Calculated properties

With B1WC, we obtain for MgS in F-43m a computed bandgap energy of 4.43 eV. Calculations on LaAu<sub>2</sub>Ag<sub>2</sub> intermetallic in I4/mmm with HSE06 yield a computed bandgap energy of 0.00 eV. With DD-PBE0, we obtain for K2NiF4-type Rb2MgF4 in I4/mmm (+2% uniaxial strain along [100]) (remark: doubtful: the differences between the cells may be largely numerical noise or rounding) a computed bandgap energy of 11.94 eV. With HSE06, we obtain for ZrTiCu intermetallic in P4/nmm a computed bandgap energy of 0.00 eV. With HSE06, we obtain for Cd<sub>3</sub>SSe<sub>2</sub> in P3m1 a computed bandgap energy of 1.62 eV. Calculations on N in P63/mmc (at 0.5 GPa) with PBEsol+D3(BJ) yield a computed bandgap energy of 6.55 eV. As measured, N2 (Pa-3) has an optical gap of 8.5 eV (film, 6 K, VUV absorption). Calculations on In<sub>3</sub>P<sub>2</sub>As in P-3m1 ([0001] axis strained uniaxially by -1%) with HSE06 yield a computed bandgap energy of 0.00 eV. With HSE06, we obtain for TiNbTa<sub>4</sub> intermetallic in F-43m a computed bandgap energy of 0.00 eV. With HSE06, we obtain for SrGeSn<sub>2</sub>O<sub>6</sub> in Imm2 a computed bandgap energy of 2.43 eV. Calculations on MgCuTeF in P4/nmm with SCAN+rVV10 yield a computed bandgap energy of 0.40 eV. Calculations on the magnesium cadmium lead phosphide MgCdPb<sub>2</sub>P<sub>4</sub> in I-4 with AM05 yield a computed bandgap energy of 0.00 eV. Calculations on the sodium lithium sulfide NaLiS in P4/nmm with LDA yield a computed bandgap energy of 3.19 eV. With MS1, we obtain for Pb3Si4Ge7 in R3m (on the lattice of Sn3Si4Ge7) a computed bandgap energy of 0.00 eV. With HSE06, we obtain for Ag<sub>4</sub>SiGeSe<sub>5</sub>S in Cm a computed bandgap energy of 0.28 eV. Calculations on the sodium aluminum silicide NaAlSi in P-6m2 with r2SCAN yield a computed bandgap energy of 0.00 eV. As measured, NaAlSi (P4/nmm) has a band gap of 0 eV (a metal, no gap). With HSE06, we obtain for Ru<sub>3</sub>CuAl<sub>2</sub> intermetallic in P3m1 (lattice fixed to that of Ag<sub>3</sub>CuAl<sub>2</sub>) a computed bandgap energy of 0.00 eV. Calculations on SiP in P-3m1 with HSE12 yield a computed bandgap energy of 0.99 eV. In experiments on SiP (Cmc21), the band gap is 1.71 eV. Calculations on SrNa<sub>2</sub>SiTe<sub>4</sub> in I-42m with MS2 yield a computed bandgap energy of 1.48 eV. With r2SCAN, we obtain for the magnesium indium oxide MgIn<sub>2</sub>O<sub>4</sub> in Cmcm a computed bandgap energy of 2.08 eV. Calculations on hcp Fe in P6<sub>3</sub>/mmc with HISS yield a computed bandgap energy of 0.00 eV. In the lab, Fe (phase not stated) shows a band gap of 0 eV (a metal, no gap). Calculations on Hf<sub>8</sub>Rh<sub>2</sub>AgAu intermetallic in I4/mmm (-3% isotropic strain within the (110) plane) with HISS yield a computed bandgap energy of 0.00 eV. With PBEsol+D3(BJ), we obtain for the cesium lithium copper bromide CsLiCu<sub>2</sub>Br<sub>4</sub> in I222 (uniaxial ε_[100] = +1%, ε<sub>⊥</sub> = 0) a computed bandgap energy of 2.19 eV. Calculations on Ga2S2Se in Cc (-3% biaxial strain in the (001) plane, other dimensions held) with HSE06 yield a computed bandgap energy of 2.83 eV. Calculations on KMgBi in P4/nmm (at 2 GPa) with GW (G₀W₀@r2SCAN) yield a computed bandgap energy of 1.60 eV. In the lab, KMgBi (P4/nmm) at ambient pressure shows a band gap of 0.02 eV (single crystal, 5.2 K, scanning tunnelling spectroscopy).